First-principles data

W2TiMoSi4 [Pm] by r²SCAN -> mean atomic volume 14.2 Å3/atom
TaPd6Al [P4/mmm] by EAM (force field) -> mean atomic volume 15.5 Å3/atom
CaPtPb2O6 [Cmmm], +4.5% uniaxial strain along [100] by GGA-PBEsol -> mean atomic volume 14.4 Å3/atom
NaIn2GaI4 [P2/m], -0.75% uniaxial strain along [001] by rev-vdW-DF2 -> mean atomic volume 38.5 Å3/atom
MnO [Cmc21], -3% biaxial strain in the (001) plane by r²SCAN -> mean atomic volume 12.5 Å3/atom [experimental value: unstrained MnO (Fm-3m): volume = 10.98 Å³/atom (diffraction)]
AuNO2F6 [P2/m], at 2 GPa by rVV10 -> mean atomic volume 12.2 Å3/atom
Pb7S2Se2Te3 [R-3m] by r²SCAN -> mean atomic volume 30.8 Å3/atom
TiTaAl2 [P2/m] by PET-OMat-S (machine-learned potential) -> mean atomic volume 17.0 Å3/atom
Ga2In3N5 [R3m] by MACE-MPA-0 (machine-learned potential) -> mean atomic volume 14.3 Å3/atom
AgSbSn2 [P4/mmm] by PET-MAD-S 1.6 (machine-learned potential) (remark: doubtful: it relaxed to a cell whose proportions differ from the given one's by over 8%) -> mean atomic volume 24.6 Å3/atom
WTaCu2 [P-6m2] by PET-OMAD-S (machine-learned potential) -> mean atomic volume 14.4 Å3/atom
Sn3Ge8Pb [P3m1] by GGA-PBEsol -> mean atomic volume 27.1 Å3/atom
NbPd4 [I4/m] by r²SCAN -> mean atomic volume 15.2 Å3/atom
Cu2Al [P21/m] by HSE -> mean atomic volume 12.8 Å3/atom
rutile SnO2 [P42/mnm] by PET-OMAD-S (machine-learned potential) -> mean atomic volume 12.2 Å3/atom [experimental value: volume = 11.91 Å³/atom (diffraction)]
MgZrBi [P4/nmm] by r²SCAN -> mean atomic volume 24.4 Å3/atom